First-principles data

Crystal, Space group, Case, Method, Remark, Result, measured
monoclinic Rb4HClBr2, P2/m, -3% uniaxial strain along [001], r2SCAN, -, volume 37 Å^3/atom, -
tetragonal Al3PAs2, I-4m2, +1.6% biaxial strain in the (110) plane, r2SCAN, -, ΔE vs. the undeformed cell 4.300 meV/atom; mean in-plane normal stress in the tension-positive convention 1.928 GPa, -
monoclinic Y10PN, P2/m, "+3% biaxial strain in the (001) plane, other dimensions held", PBEsol, without LO-TO splitting, highest phonon wavenumber at q = 0 (without LO–TO splitting) 369 cm^-1, -
rhombohedral Cu3Pt, R-3m, -, HSE06, -, volume 13 Å^3/atom, -
tetragonal Sc4CS3, I4/mmm, -, HSE06, -, volume 16 Å^3/atom, -
rhombohedral ZnMg4Se5, R-3m, -, r2SCAN, -, hole effective mass (harmonic mean over directions) 0.624 m₀, -
orthorhombic ThMgN2, Pmmn, -, PBEsol, -, conduction-band effective mass 0.33 m₀, -
cubic Na3SbS4, I-43m, -, r2SCAN+D4, -, volume 23 Å^3/atom, Na3SbS4 (P-421c): volume = 23.39 Å³/atom (diffraction)